Computed values

We ran DFT-PBEsol on AlGa₃In₂Sb₆ (space group P31m, no. 157) and found that its ΔH_f is -0.08 eV/atom.
When Co (Fm-3m) is measured, the volume is 11.17 Å³/atom (diffraction). We ran RPBE on Co (space group Fm3̄m, no. 225) and found that its volume is 11.3 Å³ per atom.
When a neutral germanium antisite on the silicon site (Ge(Si)) in Ge₅Si (space group P2₁, no. 4) (24-atom cell, Ge-rich) is calculated with PET-OMat-S (machine-learned potential), the defect formation enthalpy ΔH_f is 0.02 eV.
We ran DFT-PBEsol on CHf₂N₃SiZr₃ (space group Imm2, no. 44) and found that its volume is 13.2 Å³ per atom.
When a neutral missing copper atom (v(Cu)) (3-fold site) in Cu₂MoS₆Sn (space group R3, no. 146) (30-atom cell, from the pure elements) is calculated with DFT-PBE, the defect formation enthalpy ΔH_f is 1.18 eV.
We ran DFT-PBEsol on a neutral missing zirconium atom (v(Zr)) (site 1 of 2) in ordered Zr₀.₇₅Hf₀.₂₅O₂ (space group Amm2, no. 38) (24-atom cell, from the pure elements) and found that its defect formation enthalpy ΔH_f is 16.51 eV.
When a (100) slab of ordered In₀.₄Ga₀.₆As (space group I4̄m2, no. 119) (6.2 Å film) is calculated with PET-MAD-S 1.6 (machine-learned potential), the surface formation energy is 0.67 J m-2.
When a (101̄0)-cut slab of SZn (about 10 Å thick) is calculated with PBEsol+U, the computed band gap is 2.68 eV.